Calculated properties

[r²SCAN] stannite Ag2ZnSiSe4 in No. 121: V/N = 24 Å³/atom
[HSE06+D3(BJ)] P4SeO7 in No. 2, pressurized to 4 GPa: calculated E_gap = 4.0 eV
[PBEsol+DMFT] Ni3PtCu4 in No. 10: largest long-lived d-shell local moment in the paramagnetic state = 0.373 μB, largest instantaneous d-electron local moment = 1.024 μB, effective mass enhancement = 1.934
[PET-MAD-S 1.6 (machine-learned potential)] Bi3TeS2 in No. 164 (remark: doubtful: it includes the strain energy of another functional's geometry): formation energy per atom = -0.3 eV/atom
[r²SCAN] ordered Na2AuI2.5Cl0.5 in No. 12 (remark: doubtful): conduction-band effective mass = 0.31 m0
[SevenNet-l3i5 (machine-learned potential)] NaLaRu2O6 in P4/mmm: V/N = 12 Å³/atom
[r²SCAN] Nb5RuGe2 in No. 115: calculated E_gap = 0.0 eV
[SCAN+rVV10] YAg2Ga2 in No. 139, pressurized to 10 GPa: near-Fermi-level density of states (DOS, window half-width ≈ 0.2 eV) = 0.469 states/eV per atom
[GGA-PBEsol] Cs3NaTe4 in Immm, +1.6% uniaxial strain along [001]: energy difference ΔE with respect to the unstrained lattice = 0.766 meV per atom, uniaxial normal stress (compression negative) = 0.361 GPa
[r²SCAN] Sr2CoGa2O6 in No. 12: conduction-band effective mass = 0.39 m0
[HSE06+D3] C2N4O4Te3 in No. 15, pressurized to 3 GPa: calculated E_gap = 0.8 eV
[r²SCAN] NbRu4Ge3 in No. 139: V/N = 14 Å³/atom
[r²SCAN] ZnHg3STe3 in R3m: formation energy per atom = -0.3 eV/atom
[MACE-MPA-0+D3(BJ) (machine-learned potential)] SiSe2 (silicon(IV) selenide) in No. 164, +0.75% (0001) biaxial strain: energy difference ΔE with respect to the unstrained lattice = 1.392 meV per atom, mean in-plane normal stress in the tension-positive convention = 1.413 GPa
[revPBE0] ordered Zn0.875Mg0.125Se0.875Te0.125 in No. 156: calculated E_gap = 2.2 eV
[PET-OMat-S (machine-learned potential)] Cd2HgSe2Te in Cm (remark: without LO-TO splitting): maximum zone-center phonon frequency (no LO-TO splitting) = 171 cm⁻¹
[GGA-PBEsol] Ta3Nb2Rh in No. 123: formation energy per atom = -0.2 eV/atom
[r²SCAN] Fe4PdMn4 in No. 139: formation energy per atom = 0.1 eV/atom
[HSE] Sr2AlNbO6 (strontium aluminum niobate) in No. 225, +3% (001) biaxial strain: V/N = 12 Å³/atom
[LAK] FeS (iron monosulfide) in No. 194: V/N = 13 Å³/atom [lab value: FeS (P-62c): volume = 15.10 Å³/atom (diffraction)]
[MACE-MPA-0 (machine-learned potential)] MoCuCo in No. 11: incompressibility = 202 GPa
[SevenNet-0 (machine-learned potential)] Al3MoRu2 in No. 123, keeping the Ti3MoRu2 lattice: incompressibility = 129 GPa
[MN15] YSCl in Pmmn: calculated smallest direct gap = 5.430 eV
[GW (G0W0@r2SCAN)] Ba2SrTa2O8 in No. 166, keeping the Ba2SrV2O8 lattice: calculated E_gap = 6.3 eV
[r²SCAN] Sc3Zn4 in No. 139: near-Fermi-level density of states (DOS, window half-width ≈ 0.2 eV) = 0.776 states/eV per atom, G_VRH = 50.58 GPa, E_VRH = 124.8 GPa, second-order elastic constant C11 = 123.2 GPa, second-order elastic constant C12 = 42.27 GPa, second-order elastic constant C13 = 61.11 GPa
[HISS] MgCdGe in No. 216, uniaxial [111] strain of +1.5% (remark: doubtful: the result may have an error that comes from the set-up or the analysis): V/N = 22 Å³/atom
[HSE06+D3] GeI3 in R-3, on the lattice of GeBr3: average distance from each atom to its closest neighbor = 2.483 Å, mean first-shell distance ⟨R⟩ for the I site = 2.498 Å
[r2SCAN+SOC] L12-ordered AgCu3, keeping the PdCu3 lattice: calculated E_gap = 0.0 eV
[LAK] Ni8N in No. 225 (remark: doubtful: it includes the strain energy of another functional's geometry): formation energy per atom = 0.1 eV/atom
[HSE] ScTe4 in No. 124: calculated E_gap = 0.0 eV
[GGA-PBEsol] Ti3Ru3IrPt2Sn3 in No. 44, uniaxial [100] strain of +1.5% (remark: doubtful: the average over energy may be far from the value at the Fermi level itself, and can even change the other way): near-Fermi-level density of states (DOS, window half-width ≈ 0.4 eV) = 0.399 states/eV per atom
[HSE] Na3VTe4 in No. 215, keeping the Ag3VTe4 lattice: calculated E_gap = 1.6 eV